First-principles data

MACE-MPA-0 (machine-learned potential) predicts that Sr4AlGa3Si4H4 in P3m1 (remark: without LO-TO splitting) has a highest optical phonon frequency at Γ of 1204 1/cm. DFT-PBE gives germanium oxide in P42/mnm (on the lattice of TiO2) an average nearest-neighbor distance of 1.934 Å and an average of the 6 shortest interatomic distances from the Ge site of 1.971 Å. revPBE predicts that InBN2 in P3m1 has a directionally averaged hole effective mass (harmonic mean) of 0.339 m0. hybrid DFT (HSE06) gives Na6PBi in R-3m (+3.6% biaxial strain in the (0001) plane) a calculated bandgap energy of 0.3 eV. DFT-PBE gives Zr2Co2BiSb in R3m (remark: doubtful) a directionally averaged hole effective mass (harmonic mean) of 0.912 m0. In experiments on CsPbBr3 (Pm-3m), the C44 is 2.45 GPa (at 420 K, by inelastic neutron scattering, on a single crystal). In experiments on CsPbBr3 (Pnma), the Young's modulus is 15.8 GPa. DFT-PBEsol predicts that cubic perovskite caesium lead bromide has a Hill shear modulus of 8.73 GPa, an aggregate Young's modulus Y (VRH) of 23.09 GPa, a C11 of 52.27 GPa, a C12 of 6.34 GPa and a C44 of 3.95 GPa. DFT-PBE gives Ge3C in C2/m a D_calc of 5.477 g/cm^3, an average nearest-neighbor distance of 1.947 Å, a lattice parameter along the a axis of 7.447 Å, a b-axis lattice constant of 7.445 Å, a c-axis lattice parameter of 6.192 Å and an angle β between the conventional lattice vectors a and c of 125.7 degrees. DFT-PBE predicts that PdNiGeSi in Pm (remark: doubtful: it includes the strain energy of another functional's geometry) has a ΔHf of -0.4 eV per atom. PET-OMat-S (machine-learned potential) gives TiCr3N4 in Pm-3m an average volume per atom of 9 Å³ per atom. In the lab, unstrained MgCuSb (F-43m) shows a volume of 19.55 Å³/atom (diffraction). AM05 gives half-Heusler MgCuSb in F-43m (+0.75% biaxial strain in the (001) plane) an average volume per atom of 20 Å³ per atom. hybrid DFT (HSE06) gives HfSSe in P3m1 a calculated bandgap energy of 1.3 eV. When AlPO4 (phase not stated) is measured, the formation enthalpy is -1733 kJ/mol (298 K). MACE-MPA-0 (machine-learned potential) predicts that aluminum orthophosphate in P21 has a ΔHf of -2.8 eV per atom.